Calculated properties

We ran MACE-MPA-0+D3(BJ) (machine-learned potential) on AgAuN2O6 in P2, No. 3 and found that its volume is 14.2 Å³/atom.

When ordered Mg0.4Zn0.6S in Imm2, No. 44 is calculated with DFT-r2SCAN, the volume is 20.8 Å³/atom.

We ran DFT-r2SCAN on Ir2ZnAl in P4/mmm, No. 123 and found that its volume is 13.5 Å³/atom.

We ran HISS on Pt3Cu2 in C2/m and found that its volume is 13.9 Å³/atom.

We ran DFT-r2SCAN on Ti6Ni2N in C2/m, No. 12 and found that its volume is 14.0 Å³/atom.

We ran HISS on Y4Co2Pd in C2/m, No. 12 and found that its volume is 21.6 Å³/atom.

We ran HSE06+D3 on ordered W0.5Mo0.5SeTe in C2/m, No. 12 and found that its volume is 22.4 Å³/atom.

We ran GFN1-xTB (tight binding) on B6P5N in P-62m, No. 189 and found that its volume is 15.5 Å³/atom.

We ran PET-OMat-S (machine-learned potential) on SrCa2Zn5Ga4 in C2, No. 5 and found that its volume is 20.2 Å³/atom.

We ran DFT-r2SCAN on NaAgAl2Se4 in I-4, No. 82 and found that its volume is 25.5 Å³/atom.

When ScZrRh2 in Fm-3m, No. 225 is calculated with PET-OMat-S (machine-learned potential), the volume is 17.4 Å³/atom.

We ran DFT-HSE06 on ZrGe3O8 in P2, No. 3 and found that its volume is 9.9 Å³/atom.

We ran DFT-PBEsol on LaMnTiGe2 in I-4m2, No. 119 and found that its volume is 18.8 Å³/atom.

In experiments on SiO2 (P3221), the volume is 12.55 Å³/atom (diffraction). We ran DFT-PBEsol on SiO2 in C2/m and found that its volume is 8.3 Å³/atom.

When W2Ru2Cu3Ni in Fmmm, No. 69 is calculated with DFT-r2SCAN, the volume is 13.0 Å³/atom.

We ran PET-OMat-S (machine-learned potential) on Y6Ni2Li3CuAl6 in P-6, No. 174 and found that its volume is 19.8 Å³/atom.

We ran WC on gamma-MoC in P-6m2 and found that its volume is 10.2 Å³/atom.

When CrCo5Al4 in P4/mmm is calculated with DFT-PBEsol, the volume is 11.2 Å³/atom.

We ran DFT-HSE06 on ordered In0.25Al0.75As0.75Sb0.25 in R3m, No. 160 and found that its volume is 25.8 Å³/atom.

When NaO2Cl in C2/c, No. 15 is calculated with DFT-PBEsol, the volume is 15.0 Å³/atom.

We ran SevenNet-l3i5 (machine-learned potential) on TaGe in P213, No. 198 and found that its volume is 17.2 Å³/atom.

We ran HSE06+D3 on W3Se3S2Te in Cm, No. 8 and found that its volume is 20.3 Å³/atom.

When Ag2CuAl2 in R-3m, No. 166 is calculated with DFT-r2SCAN, the volume is 15.4 Å³/atom.

When Pb3SeSTe in C2/c is calculated with DFT-r2SCAN, the volume is 30.4 Å³/atom.

We ran MACE-MPA-0 (machine-learned potential) on ZnIn2SnN4 in Pmm2, No. 25 and found that its volume is 15.0 Å³/atom.

We ran DFT-r2SCAN on ScHfZnIn in P4mm, No. 99 and found that its volume is 19.8 Å³/atom.

When Cu2HfP2 in P-3m1, No. 164 is calculated with DFT-r2SCAN, the volume is 15.2 Å³/atom.

We ran rev-vdW-DF2 on ordered Al0.125In0.625Ga0.25Te0.5Se0.5 in Pm, No. 6 and found that its volume is 30.9 Å³/atom.

When Tl2LiAgBr2Cl2 in Pmm2, No. 25 is calculated with MACE-MPA-0 (machine-learned potential), the volume is 30.0 Å³/atom.

When Ag2GaBO4 in I-4, No. 82 is calculated with DFT-PBEsol, the volume is 11.1 Å³/atom.

We ran DFT-r2SCAN on IrSb in P63/mmc, No. 194 and found that its volume is 19.5 Å³/atom.

As measured, Nb2SnO6 (C2/c) has a volume of 12.87 Å³/atom (diffraction). When Nb2SnO6 in C2/m, No. 12 is calculated with BLYP, the volume is 15.4 Å³/atom.